Calculated properties

At the PET-MAD-S 1.6 (machine-learned potential) level, ScVH2 (Pmmm, No. 47) shows a modulus of rigidity (Hill average) of 46.37 GPa, an E_VRH of 121.6 GPa, a polycrystalline Poisson's ratio ν (Hill average) of 0.311, an isotropic aggregate V_P of 6.544 km/s, a polycrystalline transverse sound velocity of 3.428 km/s and a θ_D^el of 524.6 K.
At the PW91 level, Ga2ScB3N6 (P3m1, No. 156) shows a cell volume per atom of 9.3 Å3/atom.
According to PBEsol, Ti2NbVO8 (Pmmm, No. 47) (biaxially strained by -1% in the (100) plane) has a cell volume per atom of 10.5 Å3/atom.
When unstrained LaCrGe3 (hexagonal, P63/mmc) is measured, the band gap is 0 eV (metallic, no gap). At the PW91 level, LaCrGe3 (P63/mmc) (-2% biaxial strain in the (0001) plane) shows a calculated energy band gap of 0.00 eV.
Experimentally, Mg0.5Zn0.5O (alloy) has a band gap of 4.5 eV (film). At the LDA level, ordered Mg0.5Zn0.5O (Cm, No. 8) (biaxially strained by +2% in the (100) plane) shows a calculated energy band gap of 1.78 eV.
At the PBE level, Tl2Pb2CuO6 (I4/mmm, No. 139) shows a cell volume per atom of 15.5 Å3/atom.
According to PET-OMat-S+D3(BJ) (machine-learned potential), lithium aluminum iodide (LiAlI4) (I41md, No. 109) has a ΔH_f of -1.04 eV/atom.
According to r2SCAN, RuFeTe2Se2 (P2/m, No. 10) (biaxially strained by +1% in the (100) plane) (remark: doubtful) has a calculated energy band gap of 0.24 eV.
At the PET-OMat-S (machine-learned potential) level, ordered Ta0.2Nb0.8N (R-3m, No. 166) shows a min. optical phonon freq. at Γ (imag. as negative) of 72.07 cm⁻¹.
According to SevenNet-0 (machine-learned potential), Ag3Bi2SbS6 (P-3m1) (remark: without LO-TO splitting) has a maximum zone-center phonon frequency (no LO-TO splitting) of 251 cm⁻¹.
At the PBE+D3(BJ) level, Na4AuTl3 (P-4m2, No. 115) shows a DOS within ~0.2 eV of E_F of 0.374 states/eV per atom.
According to PBE, ordered Ga0.5Al0.5Sb (P3m1, No. 156) has a length of lattice vector a of 4.390 Å, a unit-cell parameter c of 7.224 Å, a D_calc of 4.687 g cm⁻³ and a ⟨d_NN⟩ of 2.692 Å.
At the PBE+U level, Mg9Eu4Sm7Ni4 (Cmmm, No. 65) shows a cell volume per atom of 26.5 Å3/atom.
At the r2SCAN level, B2AsSb (P-4m2, No. 115) (biaxially strained by +1% in the (001) plane) shows a strain energy E_s of 2.478 meV per atom and an avg. in-plane stress (+ = tension) of 2.503 GPa.
At the PET-OMat-S (machine-learned potential) level, Si2CGe (I-42d) (+0.75% biaxial strain in the (100) plane) shows a strain energy E_s of 1.242 meV per atom and an avg. in-plane stress (+ = tension) of 1.763 GPa.
At the MACE-MPA-0 (machine-learned potential) level, Hf4AuAgAl6 (C2/m, No. 12) (biaxially strained by -2% in the (001) plane) shows a strain energy E_s of 13.17 meV per atom and an avg. in-plane stress (+ = tension) of -6.163 GPa.